{"compound": "MgZnO2", "space_group": "Pmn21", "system": "-0.8% biaxial strain in the (001) plane", "method": "DD-r2SCANH", "theoretical lowest direct bandgap [eV]": 4.720, "lab value": "MgZnO2 (alloy, P63mc): band gap 4.5 eV (film)"}
{"compound": "t-LaVO4", "method": "HSE06", "theoretical lowest direct bandgap [eV]": 4.599}